Calculated properties

When SnSi₄C₇ in P-6, hexagonal is calculated with HSE06@PBE, the theoretical band gap is 0.76 eV.
We ran r²SCAN+D4 on Au2Cu in P-3m1 (-0.75% biaxial strain in the (0001) plane) and found that its theoretical band gap is 0.00 eV.
We ran PBEsol on HfSi₄C₅ in P3m1, trigonal and found that its theoretical band gap is 1.14 eV.
We ran HSE06@PBE on LiCdF₃ in Pm-3m, cubic and found that its theoretical band gap is 4.39 eV.
When magnesium metagermanate in R32, rhombohedral (+1.6% biaxial strain parallel to (11-20)) is calculated with mBJ, the theoretical band gap is 4.69 eV. Experiment gives unstrained MgGeO3 (Pbca) an optical gap of 5.68 eV (polycrystal, 295 K, diffuse reflectance).
We ran HSE06 on thorium titanate in C2/c, monoclinic (+0.5% axial strain in the [010] direction) and found that its theoretical band gap is 4.91 eV.
We ran vdW-DF-cx on HfSnS₄ in P-3m1, trigonal (-1.2% biaxial strain parallel to (0001)) and found that its theoretical band gap is 0.79 eV.
We ran HSE06@PBE on Pb4Zn2SeTe5 in Pm (-1.6% biaxial strain in the (010) plane) and found that its theoretical band gap is 0.95 eV.
When SrYGaO₄ in I4mm, tetragonal is calculated with HSE06@PBE (remark: doubtful: the pseudopotential, basis or grid may have caused an error), the theoretical band gap is 5.43 eV.
We ran vdW-DF-cx on a free-standing 2D crystal of ZrTi₂S₆ and found that its theoretical band gap is 0.26 eV.
We ran WC on ordered InGa₀.₅Al₀.₅O₃ in P-6m2, hexagonal (at a pressure of 6 GPa) and found that its theoretical band gap is 1.87 eV.
When InGaP2 in P3m1 is calculated with GW (G0W0 from PBE), the theoretical band gap is 1.28 eV. As measured, Ga0.5In0.5P (alloy, F-43m) has a band gap of 1.9 eV (298 K, direct, random alloy (disordered Ga/In)).